[r2SCAN] Ba₂MnTeO₆ (Fm-3m), (001) plane strained biaxially by +1.5% (remark: not the ground state; without LO-TO splitting): highest zone-center phonon frequency = 652 cm-1
[LDA] NaS₂F₂ (C2/m) (remark: without LO-TO splitting): highest zone-center phonon frequency = 749 cm-1
[HSE03] Zr2AuZn (Cmmm) (remark: without LO-TO splitting): highest zone-center phonon frequency = 227 cm-1
[PBEsol] Ta₆NiPt₃ (Amm2), (100) plane strained biaxially by +0.75% (remark: without LO-TO splitting): highest zone-center phonon frequency = 184 cm-1
[r2SCAN+D3(BJ)] RbBrF2 (R-3m), -2.25% biaxial strain in the (0001) plane, other dimensions held (remark: without LO-TO splitting): highest zone-center phonon frequency = 468 cm-1
[PBEsol] MgZrNi₂ (Fm-3m) (remark: without LO-TO splitting): highest zone-center phonon frequency = 301 cm-1
[HSE06] Rb₄Li₂BiSb (Amm2), +3% [001] uniaxial strain (remark: without LO-TO splitting): highest zone-center phonon frequency = 414 cm-1
[PBEsol] Na₃TaSe₄ (I-42m), under an applied pressure of 3 GPa (remark: without LO-TO splitting): highest zone-center phonon frequency = 290 cm-1
[PET-OMAD-S+D3(BJ) (machine-learned potential)] MgHg2Zn3Te6 (P3m1), -2.4% uniaxial strain along [0001] (remark: without LO-TO splitting): highest zone-center phonon frequency = 293 cm-1
[MACE-MPA-0 (machine-learned potential)] HfNi2P2 (I4/mmm) (remark: without LO-TO splitting): highest zone-center phonon frequency = 451 cm-1
[r2SCAN] CsRbTeF₆ (P3), (0001) plane strained biaxially by +1% (remark: without LO-TO splitting): highest zone-center phonon frequency = 523 cm-1
[HSE06] L10 VIr (P4/mmm), +5.4% shear, axes [110] and [001] (remark: without LO-TO splitting): highest zone-center phonon frequency = 268 cm-1
[PET-OMAD-S (machine-learned potential)] LaCuAl5 (P4/mmm) (remark: without LO-TO splitting): highest zone-center phonon frequency = 305 cm-1
[PBEsol] Mo₂Ag₂Cu (I4mm), under an applied pressure of 8 GPa (remark: without LO-TO splitting): highest zone-center phonon frequency = 250 cm-1
[PBEsol] delafossite AgAlO2 (R-3m), +4.5% shear strain between [0001] and [11-20] (remark: without LO-TO splitting): highest zone-center phonon frequency = 692 cm-1; vs experimental value: unstrained AgAlO2 (3-layer polytype, R-3m): highest zone-centre phonon 711 cm⁻¹ (powder, Raman)
[rev-vdW-DF2] Pb2ZnI6 (P-31m) (remark: doubtful: the pseudopotential, basis or grid may have caused an error; without LO-TO splitting): highest zone-center phonon frequency = 162 cm-1
[rVV10] CdPb2I6 (C2/m) (remark: without LO-TO splitting): highest zone-center phonon frequency = 114 cm-1
[optPBE-vdW] Heusler MnRh₂Sn (remark: without LO-TO splitting): highest zone-center phonon frequency = 199 cm-1
[HSE06] K₃BiSe₄ (C2/m), in the Ag₃BiSe₄ lattice (remark: without LO-TO splitting): highest zone-center phonon frequency = 356 cm-1
[SevenNet-0 (machine-learned potential)] MoPd₄ (R-3m), (0001) plane strained biaxially by +0.75% (remark: without LO-TO splitting): highest zone-center phonon frequency = 243 cm-1
[r2SCAN] MgZn₅S₅Se (P3m1) (remark: without LO-TO splitting): highest zone-center phonon frequency = 398 cm-1
[HSE06] NaCd2AlS4 (I-42m), on the lattice of NaMg2AlS4 (remark: without LO-TO splitting): highest zone-center phonon frequency = 473 cm-1
[PET-OMAD-S (machine-learned potential)] ordered Mg₀.₅Hg₀.₅Te (I-42d), under an applied pressure of 1 GPa (remark: without LO-TO splitting): highest zone-center phonon frequency = 259 cm-1
[r2SCAN] Sn₃PO₄F₃ (R3) (remark: without LO-TO splitting): highest zone-center phonon frequency = 1046 cm-1; vs experimental value: highest zone-centre phonon 1058 cm⁻¹ (powder, FTIR absorption in KBr)
[r2SCAN+D3(BJ)-ATM] Mg₂GeSiN₄ (I-4) (remark: without LO-TO splitting): highest zone-center phonon frequency = 833 cm-1
[r2SCAN] PbTi₂O₅ (Pmmn), under an applied pressure of 6 GPa (remark: without LO-TO splitting): highest zone-center phonon frequency = 781 cm-1
[HSE03] RbCs₄AuP₂ (R-3m) (remark: without LO-TO splitting): highest zone-center phonon frequency = 289 cm-1
[HSE06] GdInAl₃ (I4mm) (remark: not the ground state; without LO-TO splitting): highest zone-center phonon frequency = 349 cm-1
[PBEsol] BeScAlSe4 (I-4), on the lattice of BeGaAlSe4 (remark: without LO-TO splitting): highest zone-center phonon frequency = 492 cm-1
[r2SCAN] YSF (Pnma) (remark: without LO-TO splitting): highest zone-center phonon frequency = 358 cm-1
[MACE-MPA-0 (machine-learned potential)] Pb₂TiSnO₆ (P4mm) (remark: without LO-TO splitting): highest zone-center phonon frequency = 738 cm-1
[PBEsol] TaAs (I4₁md), uniaxial strain ∥ [001]: +1.5%, transverse dimensions constant (remark: without LO-TO splitting): highest zone-center phonon frequency = 252 cm-1; vs experimental value: unstrained TaAs (non-centrosymmetric body-centred tetragonal, I41md): highest zone-centre phonon 260.9 cm⁻¹ (single crystal, 300 K, polarized Raman scattering)